Simulation summary

LiGaGe (F-43m) was studied in PET-OMat-S (machine-learned potential), where its polycrystalline shear modulus in the Voigt-Reuss-Hill approximation equals 30.86 GPa, its E_Hill equals 76.15 GPa, its elastic modulus C11 equals 78.08 GPa, its elastic modulus C12 equals 32.44 GPa, its elastic modulus C44 equals 37.78 GPa and its Poisson's ratio (Hill) equals 0.234.
MgHfRe2Fe2 (Pm, no. 6) was studied in DFT (PBEsol), where its heat of formation equals -0.10 eV/atom.
As measured, bulk Ru (hexagonal, P63/mmc) has a band gap of 0 eV (a metal, no gap). Within DFT (PBE), the face-centered cubic Ru(001) surface (d_slab = 9.5 Å) is found to have a computed VBM–CBM gap of 0.00 eV.
Ba5Ta2Nb2O15 (P-3m1, no. 164) was studied in vdW-DF, where its harmonic average of the effective mass of holes over crystal directions equals 1.496 m_e.
Within DFT (PBEsol), Bi4O4I3Br (Pm, no. 6) is found to have a harmonic average of the effective mass of holes over crystal directions of 0.760 m_e, a highest Γ-point phonon frequency of the simulation cell of 478.0 cm^-1 and an E_mix (ref. BiOBr and BiOI, both Pnma) of 5.679 meV atom⁻¹.
Within PBE+D3(BJ), neutral Vac_Si in Ge2SiN4 (I-42d, no. 122) (28 atoms/cell) is found to have a net spin magnetic moment per cell of 4.001 μ_B and a largest single-site spin moment (m_max) of 0.497 μ_B.
Within DFT-LDA, an atomically thin sheet of Sn3ZnO4 (Pmm2, no. 25) (1L) (remark: doubtful) is found to have an electron affinity χ of 2.71 eV.
Within PET-OMat-S (machine-learned potential), Ge_Al (next to 9 Al and 3 Cu) in CuAl3 (P-3m1, no. 164) (1-in-27 replacement) is found to have a ΔE_sub of 0.46 eV.
LiAgTa2O6 (R3, no. 146) was studied in DFT (PBE), where its length of lattice vector a equals 5.412 Å and its unit-cell parameter c equals 13.98 Å.
In the lab, bulk MgTi2O5 (Cmcm) shows a band gap of 3.6 eV (298 K). The (001) surface of karrooite (MgTi2O5) (Cmcm) (5.1 Å film) was studied in DFT (PBEsol), where its computed VBM–CBM gap equals 2.67 eV.
When bulk GaP0.5As0.5 (alloy, F-43m) is measured, the band gap is 2.05 eV. Within revPBE, the Ga2PAs(11-20) surface (P3m1, no. 156) (d_slab = 7.8 Å) is found to have a computed VBM–CBM gap of 1.62 eV.
Mg2AlTaO6 (Fm-3m, no. 225) was studied in MACE-MPA-0 (machine-learned potential), where its highest Γ-point phonon frequency of the simulation cell equals 928.8 cm^-1.
Neutral Ga_P in GaAlNP (Pmm2, no. 25) (relative to the pure elements, supercell of 32 atoms) was studied in DFT (PBEsol), where its defect formation enthalpy ΔHf equals 2.27 eV.
Within MACE-MPA-0 (machine-learned potential), neutral Vac_O (4-fold site) in ZrO2 (Pca21, no. 29) (24-site supercell, μ_O at the O-rich limit) is found to have a defect formation enthalpy ΔHf of 6.04 eV.
Within DFT (PBEsol), the CoFe(10-10) surface (R-3m, no. 166) (d_slab = 5.0 Å) is found to have a γ_surf of 2.85 J/m².
As measured, ZnSe (F-43m) has an ionisation energy of 6.82 eV (vacuum-cleaved surface). The (10-10) surface of wurtzite ZnSe (P63mc) (10.3 Å film) was studied in HSE06+D3(BJ), where its IP equals 6.25 eV.
The (010) surface of HfTiSi2 (Pmc21) (10.3 Å film) was studied in DFT-LDA, where its vacuum work function equals 4.17 eV.
Within HSE06 hybrid DFT, an atomically thin sheet of Ti2N2ClBr (Pmm2, no. 25) (3-layer slab) is found to have a computed direct band gap of 0.827 eV.
Within PET-OMat-S (machine-learned potential), the PtCoO2(11-20) surface (R-3m, no. 166) (d_slab = 8.4 Å) is found to have a γ_surf of 1.36 J/m².
In2PSb (P3m1, no. 156) was studied in DFT (PBE), where its heat of formation equals -0.11 eV/atom.
Experiment gives MgO (Fm-3m) a band gap of 7.8 eV. Within LAK, rock-salt MgO is found to have a computed widest gap in the density of states around EF of 6.013 eV and a computed energy gap between occupied and unoccupied states of 6.013 eV.
Within mBJ, neutral Vac_N (site 2 of 2) in β-Ge3N4 (P63/m, no. 176) (28 atoms/cell) (remark: doubtful) is found to have a net spin magnetic moment per cell of 0.500 μ_B and a largest single-site spin moment (m_max) of 0.100 μ_B.
Within PBE+D3(BJ), Se_I (3-fold site) in ZrTiN2I2 (Pmm2, no. 25) (1-in-8 replacement) is found to have a ΔE_sub of 1.65 eV.
Within PBE+rVV10L, Ag2As2S3Te2Se (Cm) (remark: doubtful: it includes the strain energy of another functional's geometry) is found to have a heat of formation of 0.03 eV/atom.